compound & symmetry & case & functional & result & experiment \\
\hline
Ga$_2$GeN & P6$_3$/mmc, #194 & - & MACE-MPA-0 (machine-learned potential) & formation energy 0.14 eV/atom & - \\
AsNO & Cc, #9 & on the lattice of PNO & HSE06 & bulk modulus 73 GPa & - \\
C$_{10}$H$_5$ClO$_3$ & P$\bar{1}$, #2 & - & r2SCAN+D3(BJ) & volume 10.7 Å³/atom & volume 10.99 Å³/atom (100 K, diffraction) \\
Zn2GaAl & C2/m & +1.2% biaxial strain in the (001) plane & r2SCAN & lattice constant a 9.206 Å; lattice constant b 2.848 Å; lattice constant c 4.815 Å; density 6.058 g/cm³; mean distance to the nearest neighbour 2.754 Å; shortest distance from Al to its first shell of neighbours 2.768 Å & - \\